Calculated properties

GW (G₀W₀@PBEsol) run on hcp ruthenium in P63/mmc, (0001) plane strained biaxially by -1.6% finished: electronic density of states near the Fermi level (within about 0.2 eV) = 0.746 states/eV per atom, mean Fermi speed = 6.892 10⁵ m/s
vdW-DF-C09 run on PdNSe2F6 in Cmmm (remark: doubtful: it includes the strain energy of another functional's geometry) finished: ΔHf = -0.95 eV/atom
r2SCAN+D3(BJ) run on SbGaCl6 in C2 finished: V/N = 26.2 Å3/atom; vs experiment: SbGaCl6 (P21/c): volume 29.48 Å³/atom (diffraction)
N12 run on Si4GeSn3 in P3m1, (0001) plane strained biaxially by -1.6% finished: electronic density of states near the Fermi level (within about 0.2 eV) = 0.019 states/eV per atom, ΔE vs. the undeformed cell = 6.682 meV/atom, avg. in-plane stress (+ = tension) = -2.630 GPa
PET-MAD-S 1.6 (machine-learned potential) run on tin (Sn) in Cmcm, (001) plane strained biaxially by -1.5% finished: ΔE vs. the undeformed cell = 4.042 meV/atom, avg. in-plane stress (+ = tension) = -1.101 GPa
r2SCAN+rVV10 run on GaSbSe in Cm, 1 GPa finished: V/N = 28.3 Å3/atom
BLYP run on CdAuP in P63/mmc finished: ΔHf = 0.13 eV/atom
AM05 run on Co2O in Pnnm, on the lattice of Co2N finished: net spin moment = 1.29 μ_B/atom
DFT-r2SCAN run on W4BC in P2/c finished: a-axis length = 4.722 angstrom, b = 6.123 angstrom, cell parameter along the c axis = 5.295 angstrom, ρ = 16.45 g/cm^3, avg. NN distance rNN = 2.123 angstrom, conventional unit cell angle β = 90.03 °
DFT-PBEsol run on Mg3CrO6 in R3 finished: ΔHf = -2.29 eV/atom
DFT-r2SCAN run on Hf3Pd2Al3 in P-62m finished: a-axis length = 7.128 angstrom, cell parameter along the c axis = 3.318 angstrom, ρ = 9.432 g/cm^3, avg. NN distance rNN = 2.762 angstrom, shortest Hf–neighbor distance in the first coordination shell = 2.730 angstrom, longest Hf bond length in the first coordination shell = 3.318 angstrom
PET-MAD-S 1.6 (machine-learned potential) run on Ba2WInO6 in Fm-3m (remark: without LO-TO splitting) finished: highest optical phonon frequency at Γ = 708 cm-1
TM run on Y4IrO3 in Cmmm (remark: doubtful: it includes the strain energy of another functional's geometry) finished: ΔHf = -2.15 eV/atom
DFT-r2SCAN run on IrAl8 in I4/mmm, (110) plane strained biaxially by -0.75% finished: calculated energy gap = 0.00 eV
DFT (LDA) run on C8H4Cl2N2 in C2/c, at 2 GPa finished: orientationally averaged effective hole mass (harmonic average) = 1.490 m0
revTPSS run on rock-salt SrO in Fm-3m finished: calculated energy gap = 3.27 eV; vs experiment: band gap 5.7 eV